SevenNet-0 (machine-learned potential) gives tetragonal In5PSb4 in I-4 a softest optical mode frequency at q = 0 (negative if unstable) of 45.58 1/cm. MS1 predicts that tetragonal RhPdNi2Ge2 in P4mm has an electronic DOS in a window of about ±0.2 eV centered on the Fermi energy of 0.377 states/eV per atom. r2SCAN meta-GGA predicts that InAl3P2As2 in P3m1 has a formation enthalpy of -0.58 eV/atom. DFT-LDA predicts that KAl2NbO6 in C2/m has a theoretical minimum direct energy gap of 3.224 eV. DFT (PBEsol) gives chalcopyrite AgAlTe2 (-0.8% uniaxial strain along [110]) a softest optical mode frequency at q = 0 (negative if unstable) of 31.66 1/cm. DFT-LDA predicts that trigonal RbAg3Te2 in P-3m1 (-0.8% biaxial strain in the (0001) plane) (remark: doubtful: it relaxed to a cell whose proportions differ from the given one's by over 8%) has an atomic volume of 31.0 Å3/atom. Measurements on unstrained RbAg3Te2 (C2/m) find a volume of 28.47 Å³/atom (diffraction). DFT (PBEsol) predicts that trigonal CsKPdC2 in P3m1 has a formation enthalpy of 0.07 eV/atom. LAK gives orthorhombic Nb2AsP in Imm2 an electronic DOS in a window of about ±0.2 eV centered on the Fermi energy of 0.162 states/eV per atom and an average Fermi velocity of 3.417 10⁵ m/s. PET-OMAD-S+D3(BJ) (machine-learned potential) gives monoclinic Ca2CdIBr5 in Cm (-1.2% uniaxial strain along [010]) (remark: without LO-TO splitting) a highest Γ-point phonon frequency of 243 1/cm. HSE06 hybrid DFT predicts that monoclinic RuCo2Ni2 in C2/m (remark: doubtful: the cell isn't fully relaxed) has a theoretical Eg of 0.00 eV. r2SCAN meta-GGA predicts that tetragonal Sr2CaAg3 in P4/mmm has a formation enthalpy of -0.24 eV/atom. rVV10 gives monoclinic Sn2S3Se in C2/m an atomic volume of 25.0 Å3/atom. DFT (PBEsol) predicts that rhombohedral CdHfO3 in R-3 (+2.4% biaxial strain in the (10-10) plane) has a softest optical mode frequency at q = 0 (negative if unstable) of 92.47 1/cm. DFT (PBEsol) predicts that CoPt in Pmma (remark: not the ground state) has an electronic DOS in a window of about ±0.4 eV centered on the Fermi energy of 1.454 states/eV per atom, a shear modulus (VRH average) of 82.68 GPa, a Hill Young's modulus EH of 223.2 GPa, a maximum zone-centre phonon frequency ω_max of the modelled cell of 238.8 1/cm, a maximum local spin moment of 1.870 μ_B and a Poisson's ratio (Voigt–Reuss–Hill average) of 0.350. Experiment gives CoPt (P4/mmm) an ordered moment of 1.7 μB (for Co, on a powder). Experiment gives CoPt (phase not stated) a Young's modulus of 196.13 GPa (tempered after quenching, partly ordered). r2SCAN meta-GGA predicts that triclinic In2SnTe3S2 in P1 (remark: doubtful) has a mean clamped-ion dielectric constant of 6.922 and a direction-averaged n(0) of 2.631. HSEsol predicts that CsRb3Se2 in P-4m2 has a softest optical mode frequency at q = 0 (negative if unstable) of 44.82 1/cm. HSE06 hybrid DFT gives RbKAuP in P21/m a theoretical Eg of 1.47 eV. WC gives tetragonal CrCoNi2 in P4/mmm (on the lattice of CrCoPt2) a theoretical Eg of 0.00 eV. PET-MAD-S 1.6 (machine-learned potential) gives rhombohedral K2CdSnBr6 in R3 (remark: without LO-TO splitting) a highest Γ-point phonon frequency of 159 1/cm. TASK gives hexagonal SrO in P63/mmc (on the lattice of BaO) a theoretical Eg of 4.36 eV. When unstrained SrO (Fm-3m) is measured, the band gap is 5.7 eV. WC predicts that zinc-blende MgSe in F-43m has a theoretical Eg of 2.50 eV. As measured, it has a band gap of 4.05 eV (zinc blende, 300 K). HSE06 hybrid DFT gives trigonal BaCaHg2Al2 in P-3m1 an elastic stiffness c33 of 61.99 GPa, an elastic stiffness c44 of 24.03 GPa, a Poisson's ratio (Voigt–Reuss–Hill average) of 0.204, a polycrystalline longitudinal sound velocity of 3.660 km/s, a S-wave velocity of the polycrystalline material of 2.233 km/s and a Debye temperature (elastic) of 244.3 K. HSE06 hybrid DFT predicts that alpha-TiCu4 has an electronic DOS in a window of about ±0.2 eV centered on the Fermi energy of 0.331 states/eV per atom. r2SCAN meta-GGA predicts that YRh2NiB in P4/mmm (-1% uniaxial strain along [100]) has a softest optical mode frequency at q = 0 (negative if unstable) of 88.50 1/cm. MACE-MPA-0 (machine-learned potential) gives trigonal LiZrSe2 in P-3m1 (-0.75% uniaxial strain along [0001]) an energy difference ΔE with respect to the unstrained lattice of 0.340 meV per atom and a σ_uniaxial (tensile > 0) of -0.712 GPa. TM predicts that tetragonal TaRhNi2 in P4/mmm has an electronic DOS in a window of about ±0.2 eV centered on the Fermi energy of 0.344 states/eV per atom and an average Fermi velocity of 2.527 10⁵ m/s. PET-OMat-S (machine-learned potential) gives tetragonal PtPdAgAl in P4mm a softest optical mode frequency at q = 0 (negative if unstable) of 78.52 1/cm. r2SCAN meta-GGA gives rhombohedral Sn5SeTe4 in R-3m a formation enthalpy of -0.29 eV/atom. HISS predicts that cubic NaMoIn2F6 in Fm-3m has a theoretical Eg of 3.46 eV. optB86b-vdW gives D022 TaAl3 (+2% biaxial strain in the (001) plane) a softest optical mode frequency at q = 0 (negative if unstable) of 154.4 1/cm. HSE06 hybrid DFT predicts that tetragonal CsAgCl2 in P4/nmm has a theoretical minimum direct energy gap of 3.999 eV. PBEsol+D3(BJ)+SOC predicts that cubic FrCdCl3 in Pm-3m has a shear modulus (VRH average) of 18.56 GPa, a Hill Young's modulus EH of 48.17 GPa, an elastic stiffness c11 of 71.84 GPa, an elastic stiffness c12 of 23.53 GPa and an elastic stiffness c44 of 15.55 GPa.